DFT results

tetragonal AuCl2Rb3 in No. 139 / HSE / volume per atom 40 Å³ per atom
orthorhombic BiFe2O8Sb in No. 71, uniaxial strain ∥ [100]: +0.8% / GGA-PBEsol / volume per atom 11 Å³ per atom
A15 wolfram, biaxially strained by +2.4% in the (110) plane / HSE / volume per atom 16 Å³ per atom [expt.: unstrained W (Pm-3n): volume = 16.42 Å³/atom (diffraction)]
rhombohedral ordered In0.2Al0.8P0.6As0.4 in No. 160, at a pressure of 1.5 GPa / LDA / volume per atom 21 Å³ per atom
tetragonal MgNbNi2 in No. 123 / vdW-DF-cx / volume per atom 15 Å³ per atom
monoclinic BLuS3 in No. 12 / r²SCAN / volume per atom 18 Å³ per atom
trigonal Ag3Al2Cu in No. 156 / r²SCAN / volume per atom 16 Å³ per atom
rhombohedral ordered Cd0.25Zn0.75Se0.75Te0.25 in No. 160 / PET-MAD-S 1.6 (machine-learned potential) / volume per atom 26 Å³ per atom
tetragonal BiCu3S4 in No. 121 / r²SCAN / volume per atom 20 Å³ per atom
Cs2SrMnI2Br4 in I4/mmm / HSEsol / volume per atom 38 Å³ per atom
hexagonal iron monogermanide, uniaxial strain ∥ [1-100]: -1.2% / PET-OMat-S (machine-learned potential) / volume per atom 14 Å³ per atom [expt.: unstrained FeGe (P213): volume = 12.89 Å³/atom (diffraction)]
monoclinic MoTaTiW in No. 6 / LDA / volume per atom 16 Å³ per atom